DFT results

Calculations on SrPtS [Pnma] with r²SCAN+rVV10 yield a ρ of 7.52 g cm⁻³, a decomposition energy ΔE_d (compound minus competing phases) of 308 meV per atom and an atomization energy per atom of 5.07 eV/atom. With r2SCAN, we obtain for Zn2SiO4 [R-3] an E_form of -2.3 eV/atom. As measured, it has a formation enthalpy of -1642 kJ/mol, or -2.431 eV/atom (trigonal). With r2SCAN, we obtain for Sr3PbS4 [Pm-3m] a net magnetic moment μ of 0.0 μ_B/atom. With r2SCAN, we obtain for YGaTe [P-3m1] a ρ of 5.36 g cm⁻³, an atomization energy per atom of 4.09 eV/atom and an electronic density of states at the Fermi level N(E_F) of 0.197 per eV per atom. Calculations on Rb2P2S6 [Immm] (element: Rb) with PBEsol, harmonic yield a wavenumber of the softest Γ-point optical mode from DFT-PBEsol (negative when imaginary) of 43 1/cm, a PBEsol wavenumber of the highest mode at q = 0 with no LO-TO correction of 653 1/cm, a minimum phonon wavenumber over wave vectors that double the unit cell (DFT-PBEsol, negative when imaginary) of 6 1/cm, a GGA-PBEsol frequency of the leading phonon instability (negative, 0 if absent) of 0 1/cm, a maximum lattice vibrational frequency at the PBEsol level of 680 1/cm and a mean vibrational frequency calculated with the PBEsol functional of 221 1/cm. With r2SCAN, we obtain for TiNb10Cu [P3m1] (remark: the magnetic order is undecided) a net magnetic moment μ of 0.0 μ_B/atom. With PBEsol, harmonic, we obtain for ZrCu [Pm-3m] a PBEsol frequency of the lowest zone-center optical mode (imaginary given as negative) of 160 1/cm, a PBEsol wavenumber of the highest mode at q = 0 with no LO-TO correction of 160 1/cm, a minimum phonon wavenumber over wave vectors that double the unit cell (DFT-PBEsol, negative when imaginary) of -56 1/cm, a PBEsol frequency of the most unstable phonon mode (negative, or 0 if no mode is imaginary) of -56 1/cm and a maximum lattice vibrational frequency at the PBEsol level of 204 1/cm. With HSE06, we obtain for Ruddlesden–Popper Li2SrTa2O7 [I4/mmm] a computed smallest direct gap of 4.16 eV. In experiments on Li2SrTa2O7 (Cmcm), the optical gap is 3.9 eV (roughly, at an unstated temperature, by diffuse reflectance, on a powder).